Calculated properties

Within rVV10, Hf2SnPtSe8 (space group P2/m) (remark: without LO-TO splitting) is found to have a highest zone-center phonon of 219 cm⁻¹.

Bi4Te3O4 (space group Amm2) was studied in HSE06 hybrid DFT, where its density of states within about 0.4 eV of the Fermi level equals 0.100 states/eV per atom.

Within DFT-LDA, NaRb₂TlF₆ (space group R-3) (-1.5% biaxial strain in the (0001) plane) is found to have an energy relative to the unstrained cell of 1.547 meV/atom and a mean in-plane stress, positive in tension of -1.036 GPa.

Within DFT-LDA, NaAlAsH (space group P6₃mc) (remark: doubtful: it includes the strain energy of another functional's geometry) is found to have a formation energy of -0.47 eV per atom.

Within r2SCAN+D3(BJ)-ATM, anticotunnite Li₂O (+2.4% biaxial strain in the (001) plane) (remark: without LO-TO splitting) is found to have a highest zone-center phonon of 683 cm⁻¹. Measurements on unstrained Li2O (antifluorite, Fm-3m) find a highest zone-centre phonon of 520 cm⁻¹ (powder, Raman spectroscopy).

Within rev-vdW-DF2, Ta₁₀PdPt (space group C2/m) (remark: doubtful: it includes the strain energy of another functional's geometry) is found to have an energy of mixing from Ta5Pd and Ta5Pt in the Cmmm structure of -1.529 meV/atom.

CuAgCdSnSTe₃ (space group P1) was studied in PET-OMat-S (machine-learned potential), where its transverse speed of sound in a polycrystal equals 1.663 km/s and its elastic Debye temperature equals 178.4 K.

LiScAuTl (space group F-43m) was studied in HSE06 hybrid DFT, where its calculated smallest direct gap equals 1.203 eV.

Cu₂ZnAsS₄ (space group I-42m) was studied in r2SCAN meta-GGA, where its formation energy equals -0.38 eV per atom.

Within MACE-MPA-0 (machine-learned potential), AgCuGa₂O₄ (space group P-6m2) is found to have a volume of 12.0 Å³ per atom.

ScAgS2 (space group P-3m1) was studied in PET-OMAD-S (machine-learned potential), where its shear modulus (Hill average) equals 29.17 GPa, its Young's modulus (Hill average) equals 78.30 GPa, its elastic constant C11 equals 129.5 GPa, its elastic constant C12 equals 55.61 GPa, its elastic constant C13 equals 57.70 GPa and its elastic constant C33 equals 142.8 GPa.

Cs₂SnHgBr₆ (space group R-3) (+1.2% biaxial strain in the (0001) plane) was studied in MACE-MPA-0+D3(BJ) (machine-learned potential), where its volume equals 37.4 Å³ per atom.

TaTi₂Ni₆Al₃ (space group Immm) was studied in optB86b-vdW (remark: doubtful: it includes the strain energy of another functional's geometry), where its energy of mixing from TiNi2Al and TaNi2Al in the Fm-3m structure equals 0.802 meV/atom.

Within r2SCAN meta-GGA, MgPb₃Sn₂Se₆ (space group P3m1) is found to have a lattice constant a of 4.242 Å, a lattice constant c of 20.99 Å, a density of 6.890 g/cm³ and a mean distance to the nearest neighbour of 2.981 Å.

Within HSE06 hybrid DFT, Y₃SnSb₄ (space group Pm-3m) (remark: doubtful: it includes the strain energy of another functional's geometry) is found to have an energy of mixing from SnSb and YSb in the Fm-3m structure of 64.51 meV/atom.

Within DFT-LDA, SrCa₂O₃ (space group P-3m1) (at 12 GPa) (remark: without LO-TO splitting) is found to have a highest zone-center phonon of 557 cm⁻¹.